Calculated properties

crystal  symmetry  system  measured  method  theoretical electronic band gap [eV]
ScHBrI  R3m  -  -  r²SCAN+D3(BJ)  2.51
Ag5H4F  C2/m  -  -  hybrid DFT (HSE06)  0.00
chalcopyrite AgGaSe₂  -  -  band gap = 1.83 eV (chalcopyrite, 300 K)  GW (G0W0 from HSE06)  1.69
Au1 Ca4 Cu1  I422  (001)-plane biaxial strain: -2%  -  hybrid DFT (HSE06)  0.00
Co3 Fe8 Ni1  C2/m  -  -  HSE12s  0.00
D022 VPd3  I4/mmm  -2% biaxial strain in the (001) plane  -  AM05+SOC  0.00
ordered In₀.₈Ga₀.₂As  I4̄  -  In0.8Ga0.2As (alloy, zinc blende, F-43m): band gap = 0.51 eV (film, 300 K, photoluminescence)  PBE0  1.07
Ta3 W2 Zr1  P4/mmm  ε = +3% along [001], all other strain components zero  -  DFT-PBEsol  0.00
Al1 N4 Sc2 Y1  Pmmm  -  -  hybrid DFT (HSE06)  1.24
η-AuSn₄  Ccce  +1.6% uniaxial deformation along [001]  -  HSE12s  0.00
La1 Sn2  Fd3̄m  -  -  r²SCAN+SOC  0.00
C1 Si2 Sn1  Fmm2  biaxially strained by +3% in the (010) plane, cell otherwise fixed  -  HISS  0.58
Bi1 Cs1 K1 Rb1  F4̄3m  -  -  hybrid DFT (HSE06)  0.90
Ag2 Sb1  Fm3̄m  -  -  HSEsol  0.00
I4 In1 Na1 Rb2  P2/m  (100)-plane biaxial strain: -1.5%  -  PBE0  4.12
ordered Ga₂CS₀.₅Se₀.₅  I4̄  -  -  TASK  2.41
Pd2Ni4ZnCd5  I4/mmm  at 6 GPa  -  hybrid DFT (HSE06)  0.00
cubic VFeSb  -  +0.5% uniaxial deformation along [001]  -  GW (G0W0 from PBEsol)  0.44
ordered Sc₀.₅Al₀.₅N  P4̄m2  -  -  TPSS  2.13
Hf1 Ni5  Cmmm  biaxially strained by +3% in the (100) plane, cell otherwise fixed  -  DFT (r2SCAN)  0.00
Ge2 Ti1  I4/mmm  -  Ge2 Ti1 (Fddd): band gap = 0 eV (metallic, no gap)  hybrid DFT (HSE06)  0.00
Au1 Cs2 Na1 O1  P4/mmm  -  -  DFT-PBEsol  0.52
Au3 Li1  P4/mmm  -  -  r²SCAN+SOC  0.00
ordered In₀.₅Ga₀.₅P₀.₅Sb₀.₅  Pmm2  (100)-plane biaxial strain: +2%  -  DFT-PBEsol  0.00
ordered Cd₀.₄Hg₀.₆Te  R3m  (0001)-plane biaxial strain: -1%  -  HISS  0.76
CuGaC4N4  P-43m  +1.5% uniaxial strain along [111]  -  hybrid DFT (HSE06)  4.67
ordered LaTa₀.₅Nb₀.₅O₄  Cm  -  -  GW (G0W0 from PBEsol)  4.57
Au1 In1 Pd1  F4̄3m  -  -  rSCAN  0.00
ordered Cd₀.₅Zn₀.₅S₀.₅Se₀.₅  R3m  lattice parameters set to HgZnSSe values  Cd0.5Zn0.5S0.5Se0.5 (wurtzite, P63mc): band gap = 2.45 eV (film, 300 K, optical transmission)  DFT-PBEsol  1.03
Ga1 Si1 Ti1  Cmcm  biaxially strained by +2.4% in the (001) plane, cell otherwise fixed  -  hybrid DFT (HSE06)  0.00
ordered HfGe₀.₅Si₀.₅O₄  Cmm2  -  -  mBJ  4.81
Ge2 In2 S7  Fd3̄m  -  -  SCAN  0.00